Simulation summary

With HSE12s, we obtain for a nanosheet of CaTlSCl a calculated E_g^dir of 3.920 eV.
In experiments on CaZrO3 (Pm-3m), the volume is 12.99 Å³/atom (diffraction). Calculations on cubic CaZrO₃ (Pm-3m, no. 221) with SOGGA11-X yield a volume of 13.9 A^3/atom.
With MACE-MPA-0 (machine-learned potential), we obtain for BeHgSiGeAs4 (I-4) (1 + 1 superlattice) a polycrystalline shear modulus in the Voigt-Reuss-Hill approximation of 28.15 GPa, an E_VRH of 74.03 GPa, an elastic stiffness c11 of 92.87 GPa, an elastic stiffness c12 of 53.20 GPa, an elastic stiffness c13 of 53.49 GPa and an elastic stiffness c33 of 94.23 GPa.
Experimentally, ZnGeAs2 (I-42d) has a formation enthalpy of -73.2 kJ/mol. With DFT-PBEsol, we obtain for chalcopyrite ZnGeAs₂ (I-42d, no. 122) a ΔH_f of -0.13 eV per atom.
Calculations on ordered TaAs₀.₅P₀.₅ (Imm2, no. 44) (superlattice with 3/3 periodicity) with DFT-r2SCAN yield a DOS near E_F (about ±0.4 eV) of 0.179 states/eV per atom.
With PET-OMat-S (machine-learned potential), we obtain for BaMg₃Ag₂ (P6/mmm, no. 191) a B_0 of 36 GPa.
Experimentally, SrCu2O2 (I41/amd) has a band gap of 3.3 eV (tetragonal, direct). With DFT-HSE06, we obtain for SrCu₂O₂ (I4₁/amd, no. 141) a calculated band gap of 3.26 eV.
In experiments on CaIrO3 (Cmcm), the band gap is 0.34 eV (post-perovskite, resistivity). Calculations on CaIrO₃ (Cmcm, no. 63) with DFT-HSE06 yield a calculated band gap of 0.00 eV.
Calculations on a nanosheet of Mg₂Ga₂S₅ (two stacked monolayers, same orientation, sulfur above deeper-lying sulfur) with r2SCAN+D3(BJ) yield an electron affinity χ of 3.86 eV.
Calculations on B2 HfRu with DFT-r2SCAN yield a calculated band gap of 0.00 eV.
Calculations on AgAuGeO₂ (C2/c, no. 15) with DFT-r2SCAN yield a lattice parameter a of 7.887 Å, a b-axis lattice constant of 9.098 Å, a lattice constant c of 5.657 Å, a mass density of 8.506 g/cm3, an average nearest-neighbor distance of 1.997 Å and a conventional-cell β of 128.0 deg.
With PET-OMat-S (machine-learned potential), we obtain for CsAuHgTeSe (Pmma, no. 51) (superlattice with 2/2 periodicity) a ΔH_f of -0.53 eV per atom.
With DFT-r2SCAN, we obtain for Ag₂SnAs₂ (P-3m1, no. 164) a DOS near E_F (about ±0.4 eV) of 0.391 states/eV per atom.
With PET-OMat-S (machine-learned potential), we obtain for FeRuSi₄ (P4/mmm, no. 123) (superlattice with 1/1 periodicity) a volume of 13.6 A^3/atom.
Calculations on NbWS4 (R-3m) (2 + 2 superlattice) with rev-vdW-DF2 yield a volume of 18.7 A^3/atom.
Calculations on Pd₄AgAuSn₂ (P4/nmm, no. 129) (superlattice with 2/2 periodicity) with DFT-PBEsol yield a volume of 16.4 A^3/atom.
Calculations on ZrMoMgC (P6₃mc, no. 186) with DFT-HSE06 (remark: doubtful: it includes the strain energy of another functional's geometry) yield a ΔH_f of -0.25 eV per atom.
With DFT-PBEsol, we obtain for cubic Nb₃Sn (remark: doubtful: the average over energy may be far from the value at the Fermi level itself, and can even change the other way) a DOS near E_F (about ±0.4 eV) of 1.170 states/eV per atom.
With DFT-r2SCAN, we obtain for Sc₃Hf (P2₁/m, no. 11) a mass density of 5.405 g/cm3, an average nearest-neighbor distance of 3.123 Å, a lattice parameter a of 7.653 Å, a b-axis lattice constant of 3.269 Å, a lattice constant c of 7.739 Å and a conventional-cell β of 96.03 deg.
With DFT-r2SCAN, we obtain for ordered Ti₂Al₀.₅Ga₀.₅O (P-6m2, no. 187) (superlattice with 1/1 periodicity) a DOS near E_F (about ±0.4 eV) of 0.592 states/eV per atom.
With PET-OMat-S (machine-learned potential), we obtain for CrAu₅ (Cmmm, no. 65) a volume of 17.5 A^3/atom.
Calculations on Zr₂SnPt (C2/m, no. 12) (superlattice with 2/2 periodicity) with DFT-HSE06 yield a calculated band gap of 0.00 eV.
With DFT-r2SCAN, we obtain for TaRu₂In (Fm-3m, no. 225) a lattice parameter a of 6.329 Å, a mass density of 13.04 g/cm3, an average nearest-neighbor distance of 2.741 Å and a mean bond length at the Ta site for 8-fold coordination of 2.741 Å.
Calculations on Ag2AlGaS4 (I-4) (1 + 1 superlattice) with DFT-r2SCAN yield a volume of 21.3 A^3/atom.
With rVV10, we obtain for ordered Ta₀.₅Nb₀.₅S₂ (P-3m1, no. 164) (superlattice with 2/2 periodicity) a volume of 19.8 A^3/atom.
Calculations on CoNiSi (Pnma) with r2SCAN-L yield a calculated band gap of 0.00 eV.
Calculations on CuNiO2 (P-4m2) (2 + 2 superlattice) with DFT-r2SCAN yield a volume of 10.2 A^3/atom.
Calculations on Ti2Ir2SiGe (P-6m2) with DFT-r2SCAN yield a volume of 14.6 A^3/atom.
With rev-vdW-DF2, we obtain for AlGaSe₂Te (R3m, no. 160) a ΔH_f of -0.53 eV per atom.
Calculations on a nanosheet of Ni₂SnTe₂ (double layer, interlayer rotation 180°, Te–Te eclipsed across the interface) with DFT (LDA) yield a work function φ of 5.08 eV.
With DFT-r2SCAN, we obtain for LaGaSe2 (Pmn21) a lattice parameter a of 4.331 Å, a b-axis lattice constant of 7.821 Å, a lattice constant c of 5.911 Å, a mass density of 6.079 g/cm3, an average nearest-neighbor distance of 2.732 Å and an avg. NN distance (Se) of 2.687 Å.
Calculations on PtAuAg₂ (R-3m, no. 166) (superlattice with 1/1 periodicity) with MS2 yield a calculated band gap of 0.00 eV.